Simulation summary

Calculations on Na2RaAs2 (I4/mmm) with HSE06 yield a calculated energy band gap of 0.3 eV.
Calculations on LiAlSCl₂ (No. 9) with r²SCAN yield a net magnetic moment μ of 0.0 μB/atom.
With r²SCAN, we obtain for Mn₂NiAuBi₂ (No. 115) a net magnetic moment μ of 1.5 μB/atom.
With r²SCAN, we obtain for GdIr₂ (No. 227) a mass density of 16.62 g/cm³, an E_compound − E_competing phases of -170 meV/atom, an atomization energy per atom of 6.92 eV atom⁻¹ and a N(EF) of 0.46 per eV per atom.
Calculations on CrTiO₃ (No. 161) with HSE06 yield a ΔHf of -2.7 eV atom⁻¹.
Calculations on Sr₂Pt₂Sn (No. 15) with r²SCAN yield a cell volume per atom of 25 Å^3/atom.
Calculations on Rb2MgBeF6 (Fm-3m) with r2SCAN0 yield a ΔHf of -3.3 eV atom⁻¹.
With r²SCAN, we obtain for RbAlSe₂ (No. 15) an electronic contribution to the dielectric constant from r2SCAN of 3.78.
With r²SCAN, we obtain for CoNi₃Al₂ (No. 164) a net magnetic moment μ of 0.0 μB/atom.
Calculations on BiCoO₃ (No. 62) with r2SCAN+U yield a net magnetic moment μ of 0.0 μB/atom.
With HSE06, we obtain for LiHgMoO₄ (No. 2) a calculated energy band gap of 3.7 eV.
With r2SCAN+D4 with independent particles and HSE06's gap, at 589 nm, we obtain for BiTeCl (No. 156) (gap: HSE06, wavelength: 589, thickness: 500) a 589 nm refractive index of 3.50 and a Δn at 589 nm of 0.592.
With r²SCAN, we obtain for Pr10Si6O20(CN2)N4 (P-1) a mass density of 5.61 g/cm³ and an E_compound − E_competing phases of 34 meV/atom.
With r2SCAN+rVV10, we obtain for TlHgCl₃ (No. 62) a calculated energy band gap of 1.8 eV. Experimentally, it has a band gap of 2.74 eV (single crystal, 292 K, optical absorption edge).
Calculations on Y2Hf4O11 (Cm) with GGA-PBE yield a mass density of 8.49 g/cm³, an E_compound − E_competing phases of 1 meV/atom and an atomization energy per atom of 7.54 eV atom⁻¹.
With r²SCAN, we obtain for U₃Si₂C (No. 127) a largest atomic magnetic moment of 2.14 μ_B, a saturation magnetic polarisation Js of 0.00 T, a modulus of the electron spin polarization P(EF) of 0.0 % and an energy of the lowest non-ferromagnetic order relative to the ferromagnetic state of -29 meV per magnetic atom.